Simulation summary

Task: estimate the PBEsol result for the (111) surface of Cs2UBr6 in Fm-3m (12.7 Å film) (remark: doubtful).
Answer: electronic density of states near the Fermi level (within about 0.2 eV) 1.121 states/eV per atom and degree of spin polarisation around E$_{F}$ 100 %

Task: estimate the r2SCAN result for a (010) slab of monoclinic Nb$_{2}$VSe$_{4}$ in C2/m, #12 (3.4 Å film) (remark: not the ground state).
Answer: surface energy 0.7 J/m2

Task: estimate the r2SCAN+rVV10 result for a Fe-on-Nb substitution in pyrochlore calcium pyroniobate (1 in 8).
Answer: ΔE$_{sub}$ 6.6 eV

Task: estimate the BEEF-vdW result for a Ga-on-Al substitution (site 1 of 3) in orthorhombic Y$_{2}$Au$_{3}$Al$_{4}$Sn in C222, #21 (1 in 12).
Answer: electronic density of states near the Fermi level (within about 0.4 eV) 0.321 states/eV per atom

Task: estimate the HSE06 result for the (101) surface of Ti3Rh2Pd in P4/mmm (11.2 Å film).
Answer: calculated VBM–CBM gap 0.0 eV

Task: estimate the PBEsol result for Pd5Au4Bi in P4/mmm.
Answer: lowest q = 0 optical phonon frequency ν$_{opt}$ (minus sign if imaginary) 45.99 cm⁻¹

Task: estimate the TM result for monoclinic SnGeSe$_{2}$ in P2$_{1}$/m, #11 (remark: doubtful: it includes the strain energy of another functional's geometry).
Answer: E$_{f}$ -0.4 eV atom⁻¹

Task: estimate the HSE06 result for a (110) slab of monoclinic FeCo$_{2}$ in C2/m, #12 (10.2 Å film) (remark: doubtful: it includes the strain energy of another functional's geometry).
Answer: surface energy 2.5 J/m2

Task: estimate the HISS result for a (11$\bar{2}$0) slab of hexagonal La$_{2}$PdAgGe$_{2}$ in P$\bar{6}$m2, #187 (4.4 Å film).
Answer: electronic density of states near the Fermi level (within about 0.2 eV) 0.731 states/eV per atom

Task: estimate the r2SCAN result for CaCrO3 in Pnma (remark: not the ground state).
Answer: lattice parameter a 5.348 Å, lattice constant b 7.439 Å, c-axis length 5.255 Å, volumetric mass density 4.450 g/cm3, mean nearest-neighbour (NN) spacing 1.980 Å and smallest interatomic separation 1.896 Å
As measured, it has a = 5.318 Å (295 K, synchrotron powder XRD, on the paper's own axes).

Q: What does HSE06 give for a neutral Ga antisite on the Sb site in tetragonal In$_{2}$GaAsSb$_{2}$ in I$\bar{4}$m2, #119 (30-atom cell)?
A: The calculated electronic gap between occupied and empty levels is 0.000 eV.

Q: What does r2SCAN give for a Te-on-Br substitution in monoclinic Ba$_{2}$HgO$_{2}$Br$_{2}$ in C2/m, #12 (1 in 8)?
A: The total spin moment m$_{s}$ of the cell is 1 μB and the largest atomic spin magnetic moment is 0.599 μB.

Task: estimate the r2SCAN result for a Re-on-Ga substitution in hexagonal InGaO$_{3}$ in P6$_{3}$/mmc, #194 (25% Re) (remark: doubtful: the moment doesn't fit the electron count, so bands are partly filled on this k-mesh).
Answer: total spin moment m$_{s}$ of the cell 1.102 μB and largest atomic spin magnetic moment 0.920 μB

Q: What does PBEsol give for a (110) slab of tetragonal CuAu$_{5}$Sn$_{4}$ in I4, #79 (17.8 Å film)?
A: The surface energy is 0.6 J/m2.

Q: What does PBE0 give for a Zn-on-Cd substitution in wurtz-stannite copper cadmium tin sulfide (1 in 4)?
A: The calculated electronic gap between occupied and empty levels is 1.968 eV.

Task: estimate the PBEsol result for Hf6Fe2CoN6 in Fmmm.
Answer: net magnetic moment μ 0.1 Bohr magnetons per atom

Q: What does TASK give for monoclinic GaAlPSb in Pm, #6?
A: The calculated largest gap near E$_{F}$ is 1.033 eV and the calculated electronic gap between occupied and empty levels is 1.033 eV.

Task: estimate the r2SCAN result for Hg substituting for In in PtIn2 in Fm-3m (1 in 16).
Answer: electronic density of states near the Fermi level (within about 0.4 eV) 0.389 states/eV per atom

Task: estimate the HSE06 result for a neutral Zn vacancy defect in hexagonal YRh$_{2}$Zn$_{3}$ in P6/mmm, #191 (36-atom cell).
Answer: electronic density of states near the Fermi level (within about 0.4 eV) 0.405 states/eV per atom

Task: estimate the TM result for a neutral Ti vacancy defect in cubic TiMnFe$_{4}$ in F$\bar{4}$3m, #216 (24-atom cell, from the pure elements) (remark: doubtful: it includes the strain energy of another functional's geometry).
Answer: E$_{form}$ 5.6 eV

Task: estimate the vdW-DF result for monoclinic NiC$_{4}$N$_{2}$H$_{8}$O$_{4}$ in C2/m, #12.
Answer: calculated electronic gap between occupied and empty levels 0.968 eV

Q: What does PBEsol give for a (110) slab of orthorhombic RuCo$_{4}$Ni in Amm2, #38 (6.4 Å film)?
A: The electronic density of states near the Fermi level (within about 0.2 eV) is 1.449 states/eV per atom, the degree of spin polarisation around E$_{F}$ is -34.80 % and the largest atomic spin magnetic moment is 1.858 μB.

Q: What does r2SCAN give for a neutral Cs antisite on the Na site in monoclinic Cs$_{2}$NaVO$_{4}$ in P2$_{1}$/m, #11 (32-atom cell, from the pure elements)?
A: The E$_{form}$ is 1.0 eV.

Task: estimate the PBEsol result for Ba4LiAg3Hf2S10 in P1 (remark: doubtful: the cell and its end members may not have kept one structure).
Answer: ΔE$_{mix}$ vs. C2/m Ba$_{2}$Li$_{2}$HfS$_{5}$ and C2/m Ba$_{2}$Ag$_{2}$HfS$_{5}$ 2.774 meV per atom

Task: estimate the rVV10 result for a neutral S antisite on the Ti site (next to 6 S) in trigonal Ti$_{2}$Pt$_{3}$S$_{5}$Se$_{5}$ in P3m1, #156 (45-atom cell).
Answer: electronic density of states near the Fermi level (within about 0.4 eV) 0.310 states/eV per atom

Task: estimate the HSE06 result for an I-on-Te substitution in orthorhombic ScTeS in Cmcm, #63 (1 in 12).
Answer: ΔE$_{sub}$ 0.1 eV

Q: What does HISS give for a (10$\bar{1}$0) slab of hexagonal Ta$_{2}$PdAl$_{3}$ in P6$_{3}$/mmc, #194 (8.9 Å film)?
A: The electronic density of states near the Fermi level (within about 0.2 eV) is 0.444 states/eV per atom.

Task: estimate the PBEsol result for a Cd-on-Cu substitution in tetragonal Cs$_{5}$CuO$_{2}$Te in P4/mmm, #123 (1 in 4) (remark: doubtful: the moment doesn't fit the electron count, so bands are partly filled on this k-mesh).
Answer: total spin moment m$_{s}$ of the cell 0.750 μB and largest atomic spin magnetic moment 0.006 μB

Q: What does PBEsol give for a (101) slab of tetragonal manganese aluminum (MnAl) in P4/mmm, #123 (12.8 Å film)?
A: The net magnetic moment μ is 1.2 Bohr magnetons per atom.

Q: What does HSE06 give for a Mo-on-Si substitution (site 1 of 3) in orthorhombic barium disilicide (BaSi$_{2}$) in Pnma, #62 (1 in 16)?
A: The largest atomic spin magnetic moment is 1.498 μB.

Q: What does HSE12 give for monoclinic aluminum sulfide (Al$_{2}$S$_{3}$) in C2/m, #12?
A: The calculated VBM–CBM gap is 3.0 eV.
In experiments on Al2S3 (wurtzite), the band gap is 4.1 eV (298 K).

Task: estimate the PBEsol result for an As-on-Fe substitution in cubic BaFeO$_{3}$ in Pm$\bar{3}$m, #221 (1 in 7) (remark: doubtful: the result may have an error that comes from the set-up or the analysis).
Answer: largest atomic spin magnetic moment 2.837 μB